DFT results

formula & space group & case & experiment & method & remark & result \\
\hline
LaIr$_3$Si$_2$ & P6/mmm & -3% biaxial strain in (0001), no Poisson relaxation & - & r²SCAN & doubtful & N(E) within ~0.2 eV of E$_F$ 0.308 states/eV per atom \\
FeCo$_2$Pd & P4mm & (110) plane strained biaxially by +2.4% & - & GGA-PBEsol & - & net magnetic moment μ 1.63 μB/atom \\
TiSiS$_4$ & P2 & - & - & GGA-PBEsol & doubtful: it includes the strain energy of another functional's geometry & E$_f$ -0.66 eV per atom \\
Rh2O3(III)-type In$_2$O$_3$ & - & - & In2O3 (cubic bixbyite, Ia-3): band gap 2.9 eV & r²SCAN+D3(BJ)-ATM & - & theoretical min. direct gap 1.740 eV \\